Compound & Space group & System & Theory & Remark & Result & experiment \\
\hline
FeCo3 (10-10) & P-3m1, no. 164 & d_slab = 4.2 Å & r2SCAN & - & net moment 2.13 μB per atom & - \\
Ta6Ni7 & R-3m & (10-11) surface, 4.1 Å film & HSE06 & - & work function 4.13 eV & - \\
Ba8CuGa2 & C2/m, no. 12 & - & HSE06 & - & calculated band gap 0.00 eV & - \\
Hf3VSe6Te2 & Pm, no. 6 & nanosheet, 2-layer-thick film & r2SCAN+D3(BJ) & doubtful: the run may have ended in a false, metastable or unconverged electronic or spin state & cleavage energy 0.38 J/m² & - \\
NaBaHgBi & F-43m & (110) surface, 14.1 Å film & PBEsol+D3(BJ) & doubtful: it includes the strain energy of another functional's geometry & surface energy 0.67 J/m² & - \\
Zr2TiZn3 & - & slab cut parallel to the (101) plane, ~12 Å thick ({310} of the parent cubic lattice) & HSE06 & - & density of states within about 0.2 eV of the Fermi level 0.661 states/eV per atom & - \\
HgZn3Se3Te & P3m1, no. 156 & point defect Bi(Te), site fraction 1/4 & LDA & doubtful: the moment doesn't fit the electron count, so bands are partly filled on this k-mesh & calculated gap between filled and empty levels 0.000 eV & - \\
Hf2TaSSe5 & Cm & - & HSE12s & - & density of states within about 0.2 eV of the Fermi level 0.264 states/eV per atom & - \\
CaYPt2 (110) & Fm-3m, no. 225 & d_slab = 12.1 Å & optB88-vdW & doubtful: it includes the strain energy of another functional's geometry & surface energy 1.21 J/m² & - \\
CdHgZn2Se4 & Pm & - & PBEsol & - & mean distance from Hg to its 4 nearest neighbours 2.646 Å; mean distance from Cd to its 4 nearest neighbours 2.625 Å & - \\
CaBiO2I & Cmcm & (110) surface, 20.9 Å film & HSE12 & - & ionization potential 6.22 eV & - \\
cubic ReO3 & Pm-3m & - & PBEsol & - & volume 13.1 Å³ per atom & volume 13.02 Å³/atom (diffraction) \\
TiCrCo2 & P4/mmm, no. 123 & point defect Co(Ti)^{×}, 32-atom supercell & PBEsol+DMFT & - & largest lasting moment of a d shell in the paramagnet 3.070 μB; largest instantaneous moment of a d shell 3.430 μB & - \\
Ta2Nb2CrC5 & R-3m, no. 166 & point defect Hf(Ta), site fraction 1/8 & r2SCAN & - & substitution energy -0.79 eV & - \\
Hf5Ti2C7 & P-1 & neutral Hf vacancy (site 3 of 3), 42-atom cell, from the pure elements & HSE06 & doubtful: it includes the strain energy of another functional's geometry & defect formation energy 10.28 eV & - \\
ordered HgSe0.25Te0.75 & Pmn2_1, no. 31 & point defect H(i)^{×}, 32-atom supercell & PBEsol & - & largest shift of a host atom 0.880 Å & - \\
NbRhAl2 & Cmmm, no. 65 & - & PBEsol & - & bulk modulus 177 GPa & - \\
SnBr2 (10-10) & P6_3/m, no. 176 & d_slab = 14.3 Å & HSE06 & - & surface energy 0.03 J/m² & - \\
Al2Ge2O7 & P21/m & neutral Al-on-Ge antisite (site 1 of 2), 44-atom cell & PBEsol & - & net spin moment of the cell 1 μB; largest spin moment on one atom 0.383 μB & - \\
Lu2ZrO5 & - & (001) film, about 11 Å thick (on the ordered crystal's own axes), with Sc for the outermost Lu & vdW-DF2 & - & calculated band gap 3.42 eV & - \\
Ba2HoNbO6 & Fm-3m & - & PBEsol & - & net moment 0.40 μB per atom & - \\
4H-AgI & P6_3mc, no. 186 & nanosheet, 2-layer-thick film & r2SCAN+D3(BJ) & - & cleavage energy 0.25 J/m² & - \\
AgIn2SbTe2 & Cm, no. 8 & point defect Ge(In), site fraction 1/12 & PBEsol & - & substitution energy 1.03 eV & - \\
AgCdInSe3 & Cm & (010) surface, 4.3 Å film & HSE06 & - & ionization potential 6.03 eV & - \\
YbPtGe (010) & Pnma, no. 62 & d_slab = 4.4 Å & PBEsol & - & work function 3.57 eV & - \\
Rh2NiInB & P4/mmm & neutral In vacancy, 30-atom cell, from the pure elements & r2SCAN & - & defect formation energy 3.88 eV & - \\
In5Al3P3As5 & Pm, no. 6 & point defect V(As)^{×} (site 4 of 5), 32-site supercell, all Δμ = 0 relative to the elemental phases & PBEsol & - & defect formation energy 3.27 eV & - \\
MgCu2SiSe4 & Pmn2_1, no. 31 & point defect Cd(Si), site fraction 1/4 & r2SCAN & - & substitution energy 0.90 eV & - \\
ordered IrIn0.2Al0.8 & P4/mmm, no. 123 & - & r2SCAN+SOC & - & calculated band gap 0.00 eV & - \\
TaO2 (110) & I4_1/a, no. 88 & d_slab = 10.2 Å & SG4 & doubtful: it includes the strain energy of another functional's geometry & surface energy 0.93 J/m² & - \\
ordered MoSe1.75S0.25 & R3m, no. 160 & nanosheet, thickness 1 layer & HSE06+D3 & doubtful & electron affinity 3.65 eV & - \\
HfZrNi2Ge4 & P4mm, no. 99 & point defect Mn(Ni), site fraction 1/8 & GAM & - & density of states within about 0.4 eV of the Fermi level 0.592 states/eV per atom & - \\